First-principles data

Compound  Symmetry  System  Functional  Remark  Result  measured
Zr8Pd  I4/mmm  -  r²SCAN  -  B_0 99 GPa  -
AgSnGaF6  P3, trigonal  -3% biaxial strain in the (0001) plane  r²SCAN  doubtful: two programs disagree under PBEsol  average nearest-neighbor distance 2.008 angstrom; distance from silver to the closest atom in its first coordination shell 2.507 angstrom; longest Ag bond length in the first coordination shell 2.516 angstrom; out-of-plane strain normal to (0001) 3.004 %  -
RbLiSe  P4/nmm, tetragonal  -  rev-vdW-DF2  -  average volume per atom 26.2 Å³/atom  -
AgAuN4Te2  P-1, triclinic  -0.75% uniaxial strain along [010]  rVV10  -  calculated minimum vertical band gap 0.889 eV  -
Ag2ScF5  Immm, orthorhombic  on the lattice of Ag2AlF5  r²SCAN  without LO-TO splitting  highest phonon wavenumber at q = 0 (without LO–TO splitting) 867 cm⁻¹  -
In2Ga2PAs3  Fmm2  -  GGA-PBEsol  -  average volume per atom 24.6 Å³/atom  -
SnGeSi6  P-42m, tetragonal  -  GGA-PBEsol  -  average volume per atom 21.9 Å³/atom  -
SrZrPbO5  P-1, triclinic  -  HISS+SOC  -  calculated minimum vertical band gap 3.523 eV  -
Si4GeSn3  Pmm2, orthorhombic  at 2 GPa  r²SCAN  -  min. optical phonon freq. at Γ (imag. as negative) 66.59 cm⁻¹  -
LiTiPtGa  F-43m, cubic  -  LDA  -  E_f -0.83 eV per atom  -
monoclinic Ba2BiSbO6  -  +1% uniaxial strain along [100]  PET-OMat-S (machine-learned potential)  -  average volume per atom 16.3 Å³/atom  unstrained Ba2BiSbO6 (C2/m): volume 15.54 Å³/atom (diffraction)
Cs3RbCu2P2  Pm, monoclinic  -  HSE  -  average volume per atom 32.7 Å³/atom  -
Mn3Co4Sn  I4/mmm  -  GGA-PBEsol  -  min. optical phonon freq. at Γ (imag. as negative) 156.3 cm⁻¹  -
PtNO2F6  Cmmm, orthorhombic  at 1.5 GPa  rVV10  -  electronic density of states near the Fermi level (within about 0.2 eV) 0.653 states/eV per atom; spin polarization near the Fermi level -75.59 %; highest spin magnetic moment among all atomic sites 0.401 Bohr magnetons  -
CaPd2P4  I4/mmm, tetragonal  -  PET-MAD-S 1.6 (machine-learned potential)  -  average volume per atom 18.9 Å³/atom  -
TiCuRhGa  I-4m2, tetragonal  on the lattice of TiIrRhGa  LDA  -  electronic density of states near the Fermi level (within about 0.2 eV) 1.000 states/eV per atom; ⟨v_F⟩ 1.776 10⁵ m/s  -
TaNbGe  Fmmm, orthorhombic  -  r²SCAN  -  longest Ta bond length in the first coordination shell 3.306 angstrom  -
BaMg2O3  Immm  at 12 GPa  r²SCAN+D3(BJ)  without LO-TO splitting  highest phonon wavenumber at q = 0 (without LO–TO splitting) 628 cm⁻¹  -
TaNiSi  F-43m  +1% biaxial strain in the (001) plane  LDA  -  average volume per atom 14.5 Å³/atom  -
SrNb2O6  C2/m, monoclinic  -  HSE06+BSE  -  binding energy E_b of the lowest-energy direct exciton 1.241 eV; photon energy of the first optically allowed exciton resonance 4.450 eV; refractive index n at 589 nm with electron-hole interaction 2.054  -
BaCaCdO3  Cmcm, orthorhombic  -  GGA-PBEsol  -  E_f -2.09 eV per atom  -
B3Al4P3As4  R3m, rhombohedral  -  GGA-PBEsol  -  average volume per atom 17.8 Å³/atom  -
Zn2Al  C2/m, monoclinic  -  rVV10  -  electronic density of states near the Fermi level (within about 0.2 eV) 0.308 states/eV per atom  -
K2HOCl  P21/m  -1% uniaxial strain along [001]  SCAN+rVV10  -  calculated minimum vertical band gap 4.367 eV  -